Computed values

hexagonal ScNi2Al (P63/mmc) / HSE06 / atomic volume 14.4 Å³/atom
rhombohedral ZnSiN2 (R3m) / rev-vdW-DF2 / atomic volume 10.6 Å³/atom
FeSnF6 (R-3) / r2SCAN / atomic volume 13.7 Å³/atom; vs experimental value: volume = 14.09 Å³/atom (diffraction)
orthorhombic SiO2 (C2221), +3% strain applied along the [001] axis / PET-MAD-S 1.6 (machine-learned potential) / atomic volume 15.3 Å³/atom; vs experimental value: unstrained SiO2 (C2221): volume = 15.08 Å³/atom (diffraction)